According to rVV10, BaPd2P4 (space group I4/mmm) has a calculated band-gap energy of 0.00 eV.
At the HSE06 level, Gd2CoAl4Ge2 (space group I4/mmm) shows a calculated band-gap energy of 0.00 eV.
At the HSE06 level, the (110) surface of Ta2Se3 (space group P21/m) (5.9 Å film) shows a calculated band-gap energy of 0.35 eV.
According to HSE06, a (0001)-oriented film of MgFe6Ge4 (ca. 13 Å thick, in the ordered crystal's own setting, outermost Ge sites occupied by Pb) has a calculated band-gap energy of 0.00 eV.
According to vdW-DF, Nb2Ru3Al (space group P4/mmm) has a calculated band-gap energy of 0.00 eV.
At the PBEsol level, Ta2NbSi2 (space group P4/mbm) shows a calculated band-gap energy of 0.00 eV.
At the HSE06 level, Rb2Al2As2O (space group P-1) shows a calculated band-gap energy of 2.60 eV.
At the PBEsol+DMFT level, the (010) face of W2MoVO8 (space group Cmm2) (10.2 Å slab) shows a calculated band-gap energy of 0.00 eV.
At the LDA level, the (100) face of K2NiF4-type Sr2TiO4 (9.7 Å slab) shows a calculated band-gap energy of 1.79 eV. In the lab, Sr2TiO4 (I4/mmm) shows an optical gap of 3.46 eV (from a Tauc plot for an indirect gap, at an unstated temperature, by diffuse reflectance, on a powder).
At the r2SCAN level, a (001)-oriented film of Pb8Te (thickness of about 10 Å, with substitution of the outermost Pb by Sr) shows a calculated band-gap energy of 0.00 eV.
At the HSE06 level, the (11-20) surface of LiLuTe2 (space group R-3m) (6.3 Å film) shows a calculated band-gap energy of 1.50 eV.
According to HSEsol, LaRh2Zn5 (space group Immm) has a calculated band-gap energy of 0.00 eV.